Calculated properties

## rock-salt ScN (Fm-3m)
PBEsol results
a-axis lattice constant: 4.472 angstrom
ρ: 4.378 g/cm^3
mean nearest-neighbour (NN) spacing: 2.236 angstrom
average distance between N and its 6 nearest neighbours: 2.236 angstrom
observed: a = 4.502 Å (rocksalt), density = 4.21 g/cm³ (cubic, theoretical (fully dense) density)

## Ti3CdC (Pm-3m)
r2SCAN results
bulk modulus: 155 GPa

## L12 AuCu3 (Pm-3m), at 8 GPa
SCAN results
density of states N(E) averaged over approximately EF ± 0.2 eV: 0.253 states/eV per atom

## SrAg2Si2 (I4/mmm)
LDA results
density of states N(E) averaged over approximately EF ± 0.2 eV: 0.287 states/eV per atom

## rock-salt BaSe (Fm-3m)
GW (G₀W₀@LDA) results
calculated minimum direct band gap: 3.114 eV
observed: smallest direct gap = 3.66 eV (NaCl type, single crystal, 2 K, direct gap at X point)

## Zr3RuN4 (I4/mmm)
r2SCAN results
calculated Eg: 0.00 eV

## Bi3Sr (Pm-3m)
PET-OMAD-S (machine-learned potential) results
V/N: 30.9 Å³/atom

## YInScN3 (P3m1)
PBEsol results
lowest Γ-point phonon frequency excluding acoustic modes (imaginary reported as negative): 104.1 cm⁻¹
direction-averaged optical dielectric constant: 9.360
orientationally averaged refractive index in the long-wavelength limit: 3.059

## ordered Sc0.5Al0.5N (R3m)
PBEsol results
conduction-band effective mass: 1.79 m_0

## B1 zinc monoxide
WC results
relative energy vs. the wurtzite polymorph: 9.72 meV/atom

## SnKP (P6_3/mmc), using the KZnP cell parameters
r2SCAN results
mean nearest-neighbour (NN) spacing: 2.715 angstrom
mean Sn-site bond distance (CN = 3): 2.344 angstrom

## ordered In0.5Al0.5P (P3m1), (0001) in-plane biaxial strain of +1.6%
HSE06@PBE results
calculated Eg: 2.21 eV
observed: In0.5Al0.5P (alloy, F-43m): smallest direct gap = 2.69 eV (film, 5 K)